Q: What does r2SCAN give for Na2C2 in Immm?
A: The cell volume per atom is 18.1 A^3/atom.
Experimentally, it has a volume of 18.05 Å³/atom (diffraction).

Task: estimate the r2SCAN0 result for Li4RbF5 in No. 129.
Answer: cell volume per atom 10.4 A^3/atom